Calculated properties

PBEsol gives a 2D sheet of boron antimonide (+2% biaxial strain in its plane) a lowest optical phonon at the zone centre (negative if imaginary) of 115.9 cm⁻¹.
PET-OMat-S (machine-learned potential) gives NaSnSb [P4/nmm] a volume of 34 Å³ per atom.
PBEsol gives Co3PtSi4 [R3] an energy of formation of -0.6 eV per atom.
PBE predicts that H3ISr2 [P-3m1] (-1% uniaxial strain along [1-100]) has a lowest optical phonon at the zone centre (negative if imaginary) of 66.53 cm⁻¹, a mean electronic relative permittivity of 4.552 and a long-wavelength refractive index (mean over directions) of 2.134.
MACE-MPA-0 (machine-learned potential) predicts that NiO6Sr2Te [I4/m] (+1% uniaxial strain along [001]) (remark: not the ground state) has a volume of 13 Å³ per atom. Experiment gives unstrained NiO6Sr2Te (C2/m) a volume of 12.33 Å³/atom (diffraction).
rev-vdW-DF2 predicts that Ag2TiWS6 [R3] (on the lattice of Ag2HfWS6) has a calculated smallest direct gap of 0.734 eV.
PBE0 gives YAH (yttrium orthoaluminate) a calculated smallest direct gap of 6.446 eV.
PBE predicts that GeSeSnTe [Pmm2] (-0.75% biaxial strain in the (001) plane) has a volume of 29 Å³ per atom.
HSE06 gives rutile FeF2 [P42/mnm] (+1.12% shear strain between [110] and [001]) a net moment of 0.0 μB per atom. Experimentally, FeF2 (amorphous) has a saturation moment per atom of 1.3 μB (film, approximate; saturated at high field, below 21 K, magnetization).
PBEsol gives In5Al2PAs6 [Imm2] (remark: doubtful: the gap is so narrow that the bands may be inverted) a mean electron mass of 0.02 electron masses.
LDA predicts that boron phosphide [F-43m] (on the lattice of BAs) has a mean electronic relative permittivity of 9.383, a long-wavelength refractive index (mean over directions) of 3.063 and a birefringence (extraordinary less ordinary index) of 0.000. Experimentally, unstrained BP (F-43m) has a refractive index of 3.3 (at 496 nm, 298 K, Brewster angle). Experimentally, unstrained BP (zincblende, F-43m) has an electronic permittivity of 8.6.
PBE gives HfTi3Si4 [Pm] (-1.2% biaxial strain in the (001) plane) a density of states within about 0.2 eV of the Fermi level of 0.303 states/eV per atom, an energy relative to the unstrained cell of 4.118 meV/atom and a mean in-plane stress, positive in tension of -3.419 GPa.